{"compound": "Fe₆Co₅Si", "space_group": "Imm2", "system": "dilute-limit Cu incorporation", "method": "DFT-r2SCAN", "Cu solution enthalpy [eV]": 0.61, "copper solution energy E_sol at saturation [eV]": 0.61, "lattice volume change per dissolved copper atom [Å^3]": 1.1, "heat of solution at saturation minus that from the element [eV]": 0.00}
{"compound": "half-Heusler ScAuSn (111)", "method": "DFT-r2SCAN", "remark": "may be polar", "surface energy per unit area [J m-2]": 1.4}
{"compound": "Ca₄IrIn", "space_group": "F-43m", "method": "DFT-PBEsol", "ρ [g cm⁻³]": 4.59, "signed distance to the hull of all other phases (positive above) [meV per atom]": 40, "D(EF) [per eV per atom]": 0.62}
{"compound": "NiPd₃Pt₂ (203)", "space_group": "P4/mmm", "method": "DFT-r2SCAN", "surface energy per unit area [J m-2]": 1.9}
{"compound": "KCu2NiO6", "space_group": "Cmcm", "method": "DFT-r2SCAN", "remark": "the magnetic order is undecided", "magnetization M [μ_B/atom]": 0.3}
{"compound": "scheelite-type AgIO₄", "experimental value": "volume 14.51 Å³/atom (diffraction)", "method": "DFT-r2SCAN", "volume [Å3/atom]": 14}
{"compound": "Zr₂W₃Os (20-25)", "space_group": "R-3m", "method": "DFT-r2SCAN", "surface energy per unit area [J m-2]": 3.1}
{"compound": "orthorhombic CaMoO₃", "method": "r2SCAN+U", "shear modulus of elasticity [GPa]": 83, "E-modulus [GPa]": 216}
{"compound": "YNi₂Zn₃ (10-10)", "space_group": "P6/mmm", "system": "non-spin-polarized", "method": "DFT-r2SCAN", "surface energy per unit area [J m-2]": 1.5}
{"compound": "ZrTi₂N₃", "space_group": "Fddd", "method": "DFT-r2SCAN", "ρ [g cm⁻³]": 6.09, "signed distance to the hull of all other phases (positive above) [meV per atom]": 54, "cohesive energy (E_coh) [eV atom⁻¹]": 6.80, "D(EF) [per eV per atom]": 0.41}
{"compound": "TbSiSe₃", "space_group": "R-3", "method": "DFT-r2SCAN", "remark": "4f levels left out", "computed energy band gap [eV]": 1.7}
{"compound": "K₂Ta₃Ru₈In₂Sn₅", "space_group": "P-4m2", "method": "r2SCAN+rVV10", "E_form [eV atom⁻¹]": -0.3}